[r²SCAN+rVV10] AlIn15N16 (space group I-43m, cubic): average volume per atom = 15.1 A^3/atom
[r²SCAN+U+rVV10] MoNiO4 (space group Cmcm, orthorhombic): average volume per atom = 12.4 A^3/atom
[r2SCAN meta-GGA] B9Mg2V4 (space group Cmcm, orthorhombic): average volume per atom = 8.8 A^3/atom
[HSE06 hybrid DFT] BaCuO6Si2 (space group I4/mmm, tetragonal): average volume per atom = 14.0 A^3/atom; vs experiment: BaCuO6Si2 (I41/acd): volume 13.86 Å³/atom (diffraction)
[r2SCAN meta-GGA] Ca2ZrO2 (space group P4/nmm): average volume per atom = 16.0 A^3/atom
[r2SCAN meta-GGA] Al33Co14Ti12 (space group P4/mmm, tetragonal): average volume per atom = 13.7 A^3/atom
[r2SCAN meta-GGA] In14O24ScY (space group R3, rhombohedral), treated as non-magnetic: average volume per atom = 12.8 A^3/atom
[r²SCAN+U] LiMnO4P (space group Imma, orthorhombic): average volume per atom = 9.6 A^3/atom; vs experiment: LiMnO4P (Pnma): volume 10.81 Å³/atom (diffraction)
[GGA-PBEsol] CsPd14AgBS2 (space group P1): average volume per atom = 17.5 A^3/atom
[r2SCAN meta-GGA] CoFeLu (space group Imma, orthorhombic): average volume per atom = 15.2 A^3/atom
[r2SCAN meta-GGA] Ti2PbBi (space group C2): average volume per atom = 24.9 A^3/atom
[r2SCAN meta-GGA] MgN8NiW4 (space group P2/m, monoclinic): average volume per atom = 10.7 A^3/atom
[r2SCAN meta-GGA] As2O12PbSc2Sr3 (space group Pn-3m, cubic): average volume per atom = 12.0 A^3/atom
[r2SCAN meta-GGA] MgNiSi (space group P4/nmm): average volume per atom = 14.8 A^3/atom
[r²SCANh] Al2C36MgSi34 (space group Cm, monoclinic): average volume per atom = 10.4 A^3/atom
[r2SCAN meta-GGA] Zr2Co (space group I4/mcm): average volume per atom = 18.6 A^3/atom; vs experiment: volume 18.62 Å³/atom (diffraction)